Simulation summary

[vdW-DF] HfZr3P4 in P-3m1, no. 164 (remark: doubtful: it includes the strain energy of another functional's geometry): formation energy from the elements = -1.4 eV atom⁻¹
[rVV10] C20H10N4Se2 in P-1, no. 2: mean atomic volume = 11 A^3/atom
[PBEsol] CaPdP in P63/mmc, no. 194, +2% biaxial strain in the (10-10) plane, other dimensions held: mean density of states in a window of roughly ±0.2 eV centred on EF = 0.617 states/eV per atom, E(ε) − E(0) = 8.862 meV/atom, ⟨σ∥⟩ (tension positive) = 3.515 GPa
[PBEsol+U] MgNdNi2P2 in P-3m1, no. 164: net magnetization = 0.5 μB/atom
[PBEsol] AgAuGa2Se8 in P-1, no. 2: formation energy from the elements = -0.2 eV atom⁻¹
[MS-B86bl] β-USi2: mean density of states in a window of roughly ±0.2 eV centred on EF = 1.643 states/eV per atom, average electron speed at the Fermi level = 1.897 10⁵ m/s, spin polarization near the Fermi level = 46.85 %, maximum spin magnetic moment on a single atom = 1.578 μ_B
[PET-OMat-S (machine-learned potential)] CoFe2Si in Fm-3m: mean atomic volume = 11 A^3/atom
[HSE06] LaMnO3 in Imma: calculated bandgap energy = 0.0 eV [measured: LaMnO3 (Pnma): optical gap = 1.1 eV (at an unstated temperature, by optical measurements)]
[PET-OMat-S (machine-learned potential)] Ti6ZnGa in Pm-3: mean atomic volume = 16 A^3/atom
[r2SCAN] scheelite-type CaSeO4, on the lattice of CaMoO4: average nearest-neighbor distance = 1.799 Å, mean bond length between the Se site and its 4 nearest neighbours = 1.662 Å
[MS1] Rb3TaTe4 in I-43m, no. 217: mean atomic volume = 45 A^3/atom
[r2SCAN+D3(BJ)] VCu8 in I4/mmm (remark: not the ground state): mean atomic volume = 12 A^3/atom
[r2SCAN+D3(BJ)] C5H13N3O3 in P-1, no. 2, +2% biaxial strain in the (001) plane (remark: doubtful): electron effective mass m* = 7.05 m_e
[PBEsol] LiAlTe2 in I-42d, on the lattice of LiGaTe2: static dielectric constant ε0 = 8
[MACE-MPA-0 (machine-learned potential)] BaBi2Ga2O7 in R32, no. 155 (remark: without LO-TO splitting): highest optical phonon frequency at Γ = 743 1/cm
[PBEsol] SbGaO3 in R3m, no. 160: mean atomic volume = 12 A^3/atom
[PBEsol] Sr2Pd3CdBi4 in P-4m2, no. 115: min. optical phonon freq. at Γ (imag. as negative) = -34.50 1/cm
[HSE06] FeMnO3 in P21/m, no. 11, at 12 GPa: net magnetization = 1.4 μB/atom
[vdW-DF-C09] Zr8Cr in I4/mmm, no. 139: mean density of states in a window of roughly ±0.2 eV centred on EF = 1.534 states/eV per atom
[PET-OMAD-S+D3(BJ) (machine-learned potential)] hexagonal perovskite BaNiO3, +2% biaxial strain in the (11-20) plane, other dimensions held: E(ε) − E(0) = 7.224 meV/atom, ⟨σ∥⟩ (tension positive) = 4.433 GPa
[HSE06+D3(BJ)] C8H6N2O2Te4 in P-1, no. 2, -1.5% biaxial strain in the (010) plane: calculated bandgap energy = 0.0 eV
[PBEsol] FeCu2 in P21/m, no. 11, on the lattice of FeIr2: mean density of states in a window of roughly ±0.4 eV centred on EF = 1.121 states/eV per atom, maximum spin magnetic moment on a single atom = 2.804 μ_B
[r2SCAN] W3Co3Pt2 in Pmm2, no. 25: formation energy from the elements = 0.1 eV atom⁻¹
[r2SCAN] La4SbP2Se in P2/m, no. 10: mean bond length between the Sb site and its 6 nearest neighbours = 3.191 Å